DFT results

rhombohedral YBi(BO3)2 (R-3, No. 148) by r2SCAN meta-GGA → bulk modulus K 139 GPa
rhombohedral KNiAsO4 (R-3, No. 148) by r2SCAN+U → bulk modulus K 69 GPa
orthorhombic PdCu5 (Cmmm, No. 65) by r2SCAN meta-GGA → bulk modulus K 167 GPa
orthorhombic Ti6AuGa5 (Immm, No. 71) by r2SCAN meta-GGA → bulk modulus K 126 GPa
tetragonal Cu4AuZn4 (I4/mmm, No. 139) by r2SCAN meta-GGA → bulk modulus K 136 GPa
Zr2Co5GaB2 (P4/mbm) by r2SCAN meta-GGA → bulk modulus K 195 GPa
monoclinic Bi2P4O13 (C2/c, No. 15) by r2SCAN meta-GGA → bulk modulus K 51 GPa
rhombohedral BaMg(CO3)2 (R-3c, No. 167) by r2SCAN meta-GGA → bulk modulus K 78 GPa [experimental value: bulk modulus 66.2 GPa (single crystal, single-crystal X-ray diffraction in a diamond-anvil cell)]
hexagonal Mg4Cu3 (P6/mmm, No. 191) by r2SCAN meta-GGA → bulk modulus K 71 GPa
cubic ZrCuAuIn (F-43m, No. 216) by r2SCAN meta-GGA → bulk modulus K 135 GPa
triclinic C18H12AuS12 (P-1, No. 2) by r2SCAN+rVV10 → bulk modulus K 19 GPa
Ta7Ir6 (R-3m) by r2SCAN meta-GGA → bulk modulus K 284 GPa
orthorhombic PtSe2 (Pbca, No. 61) by r2SCAN+rVV10 → bulk modulus K 45 GPa
La3AlVSe7 (P63) by r2SCAN+rVV10 → bulk modulus K 53 GPa
monoclinic AgAuF4 (C2/c, No. 15) by r2SCAN+rVV10 → bulk modulus K 44 GPa
monoclinic Hf2GaGe (P21/m, No. 11) by r2SCAN meta-GGA → bulk modulus K 138 GPa